Benchmark for SrCuSF (P4/nmm)

Volume: calculated: AFQMC on the volume (with the RPA's size correction) 16.76 Å³/atom; SevenNet-0 (machine-learned potential) 17.14 Å³/atom; LDA 15.58 Å³/atom; MS2 16.62 Å³/atom; HSE 17.01 Å³/atom; GGA-PBEsol 16.24 Å³/atom; HSEsol 16.34 Å³/atom; r²SCAN 16.77 Å³/atom; rev-vdW-DF2 16.73 Å³/atom; r2SCAN+SOC 16.77 Å³/atom; optB88-vdW 16.96 Å³/atom; PBEsol+D3(BJ) 15.74 Å³/atom; r2SCAN+D3(BJ) 16.5 Å³/atom; PET-MAD-S 1.6 (machine-learned potential) 16.78 Å³/atom | expt.: 16.94 Å³/atom (diffraction)
Band gap: calculated: HSE 2.88 eV; optB88-vdW 1.59 eV; AM05 1.82 eV; OFR2 1.81 eV; r2SCAN+rVV10 2.09 eV; BEEF-vdW 1.60 eV; GW (G0W0@r2SCAN) 2.77 eV; r2SCAN+SOC 2.02 eV; LDA+SOC 1.30 eV; PBE0 3.61 eV; GGA-PBEsol 1.62 eV; r2SCAN+D4 2.10 eV; LDA 1.54 eV; r²SCAN 2.04 eV | expt.: 3.1 eV
Lattice constant c: calculated: HSE 8.691 Å; GGA-PBEsol 8.561 Å; r²SCAN 8.662 Å | expt.: 8.659 Å (diffraction)
Lattice constant a: calculated: GGA-PBEsol 3.904 Å; HSE 3.959 Å; r²SCAN 3.935 Å | expt.: 3.956 Å (diffraction); 3.957 Å (diffraction)